Simulation summary

| crystal | symmetry | system | method | remark | result | experimental value |
|---|---|---|---|---|---|---|
| Ti₂VCN₂ | Imm2 | - | DFT (PBE) | - | formation energy from the elements -1.4 eV atom⁻¹ | - |
| BiSb₅Se₃Te₆ | - | 2D sheet, uniaxial ε = -0.75% along the shortest lattice translation | DFT (PBEsol) | - | average electron effective mass 0.09 m_0 | - |
| Sr₂HfSnO₆ | P4/mmm | - | DFT (PBE) | doubtful | harmonic average of the effective mass of holes over crystal directions 1.361 m_0 | - |
| InS | - | sheet | PET-OMAD-S+D3(BJ) (machine-learned potential) | without LO-TO splitting | maximum zone-center phonon frequency (no LO-TO splitting) 296 cm^-1 | - |
| ScCu₂AlO₄ | P3̄m1 | - | DFT (PBE) | - | compression modulus 146 GPa | - |
| YSc₂InN₄ | R3̄m | -1.2% uniaxial strain parallel to [0001] | optB88-vdW | - | harmonic average of the effective mass of holes over crystal directions 0.545 m_0 | - |
| Li2PtH4 | I4/mmm | - | DFT (PBEsol) | - | average volume per atom 9 A^3/atom | - |
| TaCd₃ | Pm3̄m | - | SCAN | - | DOS near EF (about ±0.2 eV) 0.341 states/eV per atom; ⟨vF⟩ 5.752 10⁵ m/s | - |
| wurtzite AlN | P63mc | -0.8% uniaxial strain along [0001] | PBEsol+D3 | - | average volume per atom 10 A^3/atom | unstrained AlN (P63mc): volume = 10.43 Å³/atom (diffraction) |
| NbTi₂O₆ | P3̄m1 | - | MACE-MPA-0 (machine-learned potential) | - | lowest zone-center optical phonon frequency (negative if imaginary) 43.93 cm^-1 | - |
| TiVI₆ | P3̄1m | +1% uniaxial deformation along [0001], cell otherwise fixed | LDA (VWN) | - | DOS near EF (about ±0.2 eV) 0.740 states/eV per atom; spin polarisation of the electronic states near the Fermi level 65.96 %; largest single-site spin moment (m_max) 2.080 μ_B | - |
| YGa₂AlN₄ | Pm | - | DFT (PBE) | - | harmonic average of the effective mass of holes over crystal directions 1.751 m_0 | - |
| HfMo₂N₃ | P3̄m1 | - | DFT (PBEsol) | - | DOS near EF (about ±0.2 eV) 0.523 states/eV per atom | - |
| Ga₂Sb₃N₄As | Imm2 | - | DFT-LDA | - | calculated band gap Eg 0.0 eV | - |
| FePtNi₆ | P4/mmm | - | DFT-LDA | - | DOS near EF (about ±0.2 eV) 1.324 states/eV per atom; spin polarisation of the electronic states near the Fermi level -54.40 %; largest single-site spin moment (m_max) 2.720 μ_B | - |
| indium disilicate | C2/m | 12 GPa | DFT (PBEsol) | without LO-TO splitting | maximum zone-center phonon frequency (no LO-TO splitting) 1184 cm^-1 | In2Si2O7 (C2/m) at ambient pressure: highest zone-centre phonon = 1175 cm⁻¹ (infrared spectroscopy) |
| In₂GaNAs₂ | Imm2 | - | DFT (PBEsol) | - | formation energy from the elements 0.0 eV atom⁻¹ | - |
| Li₂PbNAs | P4/mmm | (001)-plane biaxial strain: -1% | optB88-vdW | without LO-TO splitting | maximum zone-center phonon frequency (no LO-TO splitting) 529 cm^-1 | - |
| Al₇P₃As₂Sb₂ | R3m | -4.5% biaxial strain in (0001), no Poisson relaxation | DFT (r2SCAN) | - | elastic strain energy 59.43 meV atom⁻¹; mean in-plane stress (negative in compression) -9.854 GPa | - |
| ReMoO₆ | P6/mmm | (101̄0)-plane biaxial strain: +3% | DFT (PBEsol) | - | calculated band gap Eg 0.0 eV | - |
| MgMnO₂ | Cm | in the unit cell of MgCoO₂ | DFT (PBE) | - | calculated band gap Eg 0.3 eV | - |
| FeB-type titanium monosilicide | Pnma | -1.2% uniaxial strain parallel to [100] | PET-OMat-S (machine-learned potential) | - | average volume per atom 15 A^3/atom | - |
| YInSc₂Al₂N₆ | C2 | +0.8% uniaxial strain parallel to [010] | PET-OMAD-S (machine-learned potential) | - | elastic strain energy 0.706 meV atom⁻¹; longitudinal stress in uniaxial tension (+) or compression (−) 2.604 GPa | - |
| LaLuF₆ | P2/m | - | SevenNet-l3i5 (machine-learned potential) | - | average volume per atom 16 A^3/atom | - |